crystal  space group  case  functional  remark  calculated lowest direct bandgap [eV]  observed
BiSbSeTe₂  R3m  under biaxial strain of +1.5% in the (0001) plane  HSE06  doubtful: the gap is so narrow that the bands may be crossed or inverted  0.079  -
ordered Cd₀.₅Zn₀.₅Se₀.₅Te₀.₅  Pmm2  under biaxial strain of -2% in the (001) plane  HSE06@PBE  -  1.466  -
1T-SnSe2  P-3m1  -  LDA (VWN)  -  0.615  smallest direct gap = 1.62 eV (CdI2 type (C6), direct transition, optical absorption)
ordered PbMo₀.₅W₀.₅O₄  I4̄  uniaxial strain ε = -1% along [110]  LDA  -  2.743  -
dicesium telluride  Fm3̄m  -  PBE  -  2.169  Cs2Te (Pnma): band gap = 3.3 eV
carborundum  P3m1  -  HSE06@PBE  -  3.611  SiC (cubic, F-43m): smallest direct gap = 6.0 eV (300 K)
Pb₂SnI₆  P3m1  under biaxial strain of +3% in the (0001) plane  MS2  -  2.145  -
chalcopyrite silver aluminium diselenide  -  under biaxial strain of -4.5% in the (100) plane  PBE0@PBE  -  2.843  unstrained AgAlSe2 (I-42d): band gap = 2.7 eV (powder, diffuse reflectance)
Na₂Cd₃Te₄  P4̄3m  at p = 1 GPa  HSE06@PBE  -  1.754  -
ZrHf2S4Se2  P3m1  -  HSE06  -  1.999  -
Ba₂PbSn₃O₉  P4/mmm  at p = 5 GPa  r2SCAN  -  2.772  -
stannic sulfide  -  nanosheet  HSE06  -  2.105  -
ordered Sn₀.₂₅Ge₀.₂₅Si₀.₅O₂  C2  under biaxial strain of -1% in the (010) plane  PBE0@PBE  -  6.113  -
ordered Sn₀.₁₂₅Si₀.₃₇₅Ge₀.₅  I4̄2m  -  PBEsol  -  0.505  -
LiCaLaHf₃O₉  P3m1  -  HSE06@PBE  -  5.849  -
ordered Ge₀.₅Si₀.₅O₂  P6₃  ε_biax = -1.5% in the (0001) plane, all other strains zero  PBEsol  -  4.472  -
germanium(II) selenide  -  nanosheet, +2.25% uniaxial strain along the shortest lattice vector, other dimensions fixed  PBEsol  -  0.960  -
MgZn3O4  I-42m  -0.75% biaxial strain in the (001) plane  HSE06@PBE  -  2.992  MgZn3O4 (alloy, P63mc): band gap = 3.83 eV (film, optical absorption)
wurtzite indium monophosphide  -  -  GW (G0W0 from PBE)  -  1.150  InP (P63mc): band gap = 1.42 eV (nanostructure, 300 K, photoluminescence)
alpha-cristobalite GeO2  P41212  +0.5% uniaxial strain along [110]  PBE0@PBE  -  6.074  unstrained GeO2 (rutile, P42/mnm): band gap = 4.68 eV
TiSiC₂  P3m1  uniaxial strain ε = +4.5% along [11̄00]  LDA  -  1.065  -
ordered W₀.₂₅Mo₀.₇₅Se₂  P6̄m2  under biaxial strain of +1.5% in the (0001) plane  rev-vdW-DF2  -  1.169  -
Li₂VBiO₆  R3  -  GLLB-SC  -  2.625  -
ordered Sc₀.₅Ga₀.₅N  R3̄m  ε_biax = +1% in the (0001) plane, all other strains zero  HSE06  -  4.105  -
strontium zirconium trioxide  Pm3̄m  in the unit cell of SrRuO₃  HSEsol  -  5.194  -
cubic lead hafnium oxide  Pm3̄m  under 4 GPa pressure, Pm-3m starting geometry  PBEsol0  -  4.133  PbHfO3 (perovskite, Pbam) at ambient pressure: band gap = 3.4 eV (optical measurement)
indium(II) selenide  -  nanosheet  HSE06@PBE  -  2.127  -
BaNi₂P₂O₈  R3̄  -  PW91  -  1.722  -
YPbPI2  P-6m2  -  r2SCAN  -  1.005  -
InGaO₃  P6₃/mmc  under biaxial strain of +1.6% in the (0001) plane  PBE  -  1.403  unstrained InGaO3 (β-Ga2O3 type, C2/m): band gap = 3.3 eV (approximate)
Lu₃GeN₃O₂  Fmm2  -  HSE06@PBE  -  3.952  -
HfSnO₄  P4̄m2  -  GW (G0W0 from PBE)  -  3.113  -